Computed values

When the (1 0 0) facet of ferroelectric orthorhombic ZrO2 (10.4 Å film) is calculated with r²SCAN, the electron affinity is 3.6 eV. Experiment gives ZrO2 (phase not stated) an electron affinity of 2.5 eV. When the (11-20) facet of Sn2SbCl (R-3m) (9.0 Å film) is calculated with WC, the electron affinity is 4.0 eV. When the (11-20) surface of ZnSiN2 (P3m1) (9.2 Å film) is calculated with DFT-LDA, the electron affinity is 4.5 eV. When a neutral oxygen vacancy (site 3 of 3) in a sheet of HfZrO3Te (24-atom cell) is calculated with WC (remark: doubtful), the electron affinity is 4.2 eV. We ran r2SCAN+rVV10 on a sheet of GeSb2Te4 (R3m) (2 layers) (remark: doubtful) and found that its electron affinity is 4.2 eV. When a freestanding sheet of 1T-SnSe2 (1 layer) is calculated with PBE+D3, the electron affinity is 5.5 eV. Measurements on SnSe2 (P-3m1) find an electron affinity of 5.18 eV (n-type). We ran r2SCAN+rVV10 on a freestanding sheet of Cu2WP2Cl2 (remark: doubtful) and found that its electron affinity is 3.7 eV. When a freestanding sheet of Bi2Te2Se (R-3m) (1 layer) is calculated with DFT-LDA, the electron affinity is 4.5 eV. When the (0001) facet of alpha-quartz GeO2 (P3221) (15.2 Å film) is calculated with GGA-PBE, the electron affinity is 4.9 eV. When a freestanding sheet of BiSbSe2Te (R3m) (2 layers) is calculated with PBE+D3(BJ), the electron affinity is 4.7 eV. When the (11-20) facet of ScAlP2 (P3m1) (8.0 Å film) is calculated with GGA-PBEsol, the electron affinity is 3.7 eV. When the (11-20) surface of wurtzite GaSb (P63mc) (6.5 Å film) is calculated with PBE+D3(BJ), the electron affinity is 4.2 eV. Experimentally, GaSb (F-43m) has an electron affinity of 4.03 eV. When a sheet of InSbTe3 is calculated with HSE (remark: doubtful), the electron affinity is 4.8 eV. When the (11-20) facet of MgCd2Te3 (P3m1) (4.6 Å film) is calculated with HSE, the electron affinity is 3.1 eV. We ran PBE0@PBE on the (0 1 0) facet of ordered AlP0.75As0.25 (Cm) (9.8 Å film) and found that its electron affinity is 4.2 eV. We ran r²SCAN on the (001) surface of ZrGeO4 (I41/a) (7.9 Å film) and found that its electron affinity is 3.3 eV. When the (1 1 0) facet of ZnSe (6.0 Å film) is calculated with TPSS, the electron affinity is 3.5 eV. Experimentally, the (110) surface of ZnSe (F-43m) has an electron affinity of 4.12 eV ((110) face, photoemission ionisation energy minus band gap). We ran TPSS on the (11-20) facet of AlBN2 (P3m1) (8.6 Å film) and found that its electron affinity is 2.2 eV. We ran HSE06@PBE on the (1 1 0) facet of GaAs (22.4 Å film) and found that its electron affinity is 4.1 eV. Experimentally, the (110) surface of GaAs (F-43m) has an electron affinity of 4.07 eV (single crystal, (110) face, photoelectric threshold minus gap). We ran SCAN on a (10-10)-oriented film of BN (about 9 Å thick, with In for the outermost B) and found that its electron affinity is 4.5 eV. We ran HSE06@PBE on the (0001) facet of rh-In2O3 (4.8 Å film) and found that its electron affinity is 4.1 eV. Measurements on In2O3 (Ia-3) find an electron affinity of 4.5 eV. We ran r²SCAN on the (11-20) facet of ordered Si0.5Ge0.25Sn0.25 (P3m1) (4.1 Å film, hydrogen-capped) and found that its electron affinity is 2.8 eV. When the (10-11) facet of Li2SnN2 (P-3m1) (10.0 Å film) is calculated with GGA-PBEsol, the electron affinity is 2.3 eV. When the (0001) facet of SnO2 (P3221) (10.6 Å film) is calculated with HSE06@PBE, the electron affinity is 5.6 eV. Measurements on SnO2 (P42/mnm) find an electron affinity of 4.8 eV. We ran optB88-vdW on a sheet of W3Se4S2 and found that its electron affinity is 3.7 eV. We ran GGA-PBE on a (11-20)-oriented film of CdS (about 8 Å thick, with Te for the outermost S) and found that its electron affinity is 3.9 eV. We ran DFT-LDA on a neutral tungsten vacancy in a sheet of WMo2S6 (36-atom cell) and found that its electron affinity is 5.7 eV. When a sheet of Sn4SSe2Te (Pm) (1 layer) is calculated with rev-vdW-DF2, the electron affinity is 3.7 eV. When the (0001) facet of 4H-Ge (P63/mmc) (6.7 Å film, hydrogen-capped) is calculated with RPBE, the electron affinity is 4.1 eV. When the (1 1 0) facet of ZrSiO4 (F-43m) (8.8 Å film) is calculated with PW91, the electron affinity is 4.8 eV. When the (10-10) surface of wurtzite MgO (P63mc) (11.4 Å film) is calculated with DFT-LDA, the electron affinity is 2.8 eV. In experiments on MgO (Fm-3m), the electron affinity is 1.2 eV. When the (11-20) facet of ordered Sc0.5Ga0.5N (P3m1) (6.8 Å film) is calculated with vdW-DF-C09, the electron affinity is 2.4 eV.